When KY₂Th₆Al₁₄Te₂ (R3̄m, No. 166) is calculated with r2SCAN meta-GGA, the cell volume per atom is 25.2 Å³ per atom.

We ran r2SCAN+U with 0 eV on Mn on the (0001) MgMnO₃ surface (R3̄, No. 148) (on: anion, u: Mn 0) and found that its H adsorption energy at an anion site is -0.36 eV.

When Hg3In2O6 (P63/mcm) is calculated with HSE06 hybrid DFT, the computed smallest valence-to-conduction band separation at the same k-point is 2.65 eV.

We ran r2SCAN+rVV10 on CaMgMo₆S₈ (P1̄, No. 2) and found that its cell volume per atom is 18.5 Å³ per atom.

When Sr₃Sc₄O₉ (R3, No. 146) is calculated with r2SCAN meta-GGA, the theoretical density is 4.45 g cm⁻³, the formation energy with respect to competing phases is 39 meV/atom and the cohesive energy is 6.47 eV per atom.

We ran r2SCAN meta-GGA on MoGe2 (Fddd) and found that its cell volume per atom is 15.3 Å³ per atom. When MoGe2 (Pnma) is measured, the volume is 15.65 Å³/atom (diffraction).

When marcasite-type ruthenium diantimonide (Pnnm, No. 58) is calculated with r2SCAN meta-GGA, the theoretical density is 8.87 g cm⁻³, the formation energy with respect to competing phases is -139 meV/atom and the cohesive energy is 4.08 eV per atom. Experimentally, RuSb2 (Pnnm) has a density of 9.063 g/cm³ (loellingite, 298 K).

When LiSr₄B₃N₆ (Im3̄m, No. 229) is calculated with r2SCAN meta-GGA, the compression modulus is 79 GPa.

We ran r2SCAN+rVV10 on Li₃GaC₃ (P3̄m1, No. 164) and found that its cell volume per atom is 12.3 Å³ per atom.

We ran r2SCAN meta-GGA on Ti₃Au₄C₂ (P3̄m1, No. 164) and found that its cell volume per atom is 14.4 Å³ per atom.

When AgCuWTe₄ (I222, No. 23) is calculated with r2SCAN+rVV10, the net magnetic moment μ is 0.00 Bohr magnetons per atom.

We ran r2SCAN meta-GGA on SrCa3Cu4N4 (P-4m2) and found that its enthalpy of formation is -0.62 eV per atom.

We ran HSE06 hybrid DFT on Na₆MgScAl₃SnO₁₂ (C2, No. 5) and found that its computed band gap with SOC is 5.60 eV.

We ran r2SCAN meta-GGA on tantalum dioxide fluoride (P4/mbm, No. 127) and found that its elastic shear modulus is 56 GPa and its Young's modulus is 147 GPa.

When PbMg₃Ti₄O₁₂ (R3̄, No. 148) is calculated with r2SCAN meta-GGA, the cell volume per atom is 11.9 Å³ per atom.

When In₂Ta₃S₆ (P6̄2m, No. 189) is calculated with r2SCAN+rVV10, the enthalpy of formation is -1.04 eV per atom.

We ran r2SCAN+rVV10 on Si₂As₂O₇ (P1̄, No. 2) and found that its net magnetic moment μ is 0.00 Bohr magnetons per atom.

We ran r2SCAN+rVV10 on BaSr₂La₂YTe₆ (R3̄m, No. 166) and found that its enthalpy of formation is -1.86 eV per atom.

When Li₄Cu₂SbP (Pmn2₁, No. 31) is calculated with r2SCAN meta-GGA, the theoretical density is 3.34 g cm⁻³, the formation energy with respect to competing phases is 141 meV/atom and the cohesive energy is 2.94 eV per atom.

We ran PET-MAD corrected by r2SCAN, by classical dynamics on ZnIn₂TiO₆ (Pmmn, No. 59) (element: O, temperature: 1200, vacancies: 2) and found that its activation energy of oxygen self-diffusion with 2% vacancies on the oxygen sublattice from molecular dynamics with a DFT-corrected interatomic potential is 1.39 eV.

We ran r2SCAN meta-GGA on Ti₃Ru₆AlSi₂ (C2/m, No. 12) and found that its cell volume per atom is 13.4 Å³ per atom.

When Zr₂PbB₂ (P6̄m2, No. 187) is calculated with GGA-PBEsol, the computed E_g is 0.00 eV.

When GaAsO4 (Cmcm) is calculated with r2SCAN+rVV10, the splitting between the lowest and next conduction bands at the conduction band minimum is 2.81 eV, the smallest energy separation to the next band among states near the valence band maximum is 0.19 eV, the smallest principal effective mass of holes is 0.84 m₀, the largest principal effective mass of holes is 9.67 m₀, the energy separation between the VBM and the opposite-spin valence band edge is 0.00 eV and the separation ΔE between the top valence band and the next lower band at the hole band edge is 0.58 eV.

We ran HSE06 with spin-orbit coupling where it matters, averaged at 300 K, over all directions on Be4ZrN4 (P4/nbm) and found that its ⟨m_h*⟩ (HSE06) is 0.49 m₀.